First-principles data

[r2SCAN] SrFe2Si2 in I4/mmm: maximum on-site magnetic moment = 2.12 Bohr magnetons, μ_0M_s = 0.00 T, absolute DOS spin polarization at E_F = 0.0 %, energy advantage of parallel spin alignment over the best alternative arrangement = -106 meV per magnetic atom
[r2SCAN] CrH2 in #62: maximum on-site magnetic moment = 2.51 Bohr magnetons, μ_0M_s = 0.00 T, absolute DOS spin polarization at E_F = 0.0 %, energy advantage of parallel spin alignment over the best alternative arrangement = -454 meV per magnetic atom
[r2SCAN+U] Cs3Co2O5 in #12 (remark: the magnetic order is undecided): maximum on-site magnetic moment = 2.88 Bohr magnetons, μ_0M_s = 0.00 T, energy advantage of parallel spin alignment over the best alternative arrangement = -288 meV per magnetic atom
[r2SCAN] CoTi3S6 in #163 (remark: the magnetic order is undecided): maximum on-site magnetic moment = 1.77 Bohr magnetons, μ_0M_s = 0.00 T, absolute DOS spin polarization at E_F = 0.0 %, energy advantage of parallel spin alignment over the best alternative arrangement = -2 meV per magnetic atom [experiment: CoTi3S6 (phase not stated): saturation moment per atom = 0.05 μB (saturation moment, per intercalated metal atom)]
[r2SCAN] ZrTi in #191: maximum on-site magnetic moment = 0.91 Bohr magnetons, μ_0M_s = 0.00 T, absolute DOS spin polarization at E_F = 0.0 %
[PBE] RhUTe in #139: maximum on-site magnetic moment = 1.55 Bohr magnetons, μ_0M_s = 0.27 T, absolute DOS spin polarization at E_F = 69 %, energy advantage of parallel spin alignment over the best alternative arrangement = 1 meV per magnetic atom
[r2SCAN] EuH2B2O3 in #150: maximum on-site magnetic moment = 6.79 Bohr magnetons, μ_0M_s = 1.16 T, energy advantage of parallel spin alignment over the best alternative arrangement = 3 meV per magnetic atom
[PBE] SrNpO4 in #166: maximum on-site magnetic moment = 0.99 Bohr magnetons, μ_0M_s = 0.14 T, absolute DOS spin polarization at E_F = 100 %, energy advantage of parallel spin alignment over the best alternative arrangement = 0.0 meV per magnetic atom
[r2SCAN] Ca2BiIrO6 in #148: maximum on-site magnetic moment = 0.77 Bohr magnetons, μ_0M_s = 0.00 T, energy advantage of parallel spin alignment over the best alternative arrangement = -31 meV per magnetic atom
[r2SCAN] Fe3Rh3Si2 in #115: maximum on-site magnetic moment = 3.21 Bohr magnetons, μ_0M_s = 1.23 T, absolute DOS spin polarization at E_F = 37 %, energy advantage of parallel spin alignment over the best alternative arrangement = 19 meV per magnetic atom
[PBE] Cd2VCl6 in #148: maximum on-site magnetic moment = 2.35 Bohr magnetons, μ_0M_s = 0.00 T, energy advantage of parallel spin alignment over the best alternative arrangement = -16 meV per magnetic atom
[r2SCANh] CaMn2Sb2 in #105: maximum on-site magnetic moment = 4.30 Bohr magnetons, μ_0M_s = 0.00 T [experiment: CaMn2Sb2 (P-3m1): ordered moment = 3.46 μB (for Mn, neutron diffraction)]
[r2SCAN+U+rVV10] K2Mn5Cl12 in #10 (remark: the magnetic order is undecided): maximum on-site magnetic moment = 4.53 Bohr magnetons, μ_0M_s = 0.55 T, energy advantage of parallel spin alignment over the best alternative arrangement = 0.0 meV per magnetic atom
[r2SCAN] Y12Co3Ni4 in #146: maximum on-site magnetic moment = 0.96 Bohr magnetons, μ_0M_s = 0.00 T, absolute DOS spin polarization at E_F = 0.0 %, energy advantage of parallel spin alignment over the best alternative arrangement = -15 meV per magnetic atom
[r2SCAN] rhombohedral La2Co7: maximum on-site magnetic moment = 1.88 Bohr magnetons, μ_0M_s = 0.81 T, absolute DOS spin polarization at E_F = 69 %, energy advantage of parallel spin alignment over the best alternative arrangement = 48.1 meV per magnetic atom [experiment: La2Co7 (P63/mmc): saturation moment per atom = 0.733 μB]
[r2SCAN+rVV10] RbKCuBr4 in #4: maximum on-site magnetic moment = 0.51 Bohr magnetons, μ_0M_s = 0.00 T, energy advantage of parallel spin alignment over the best alternative arrangement = -1 meV per magnetic atom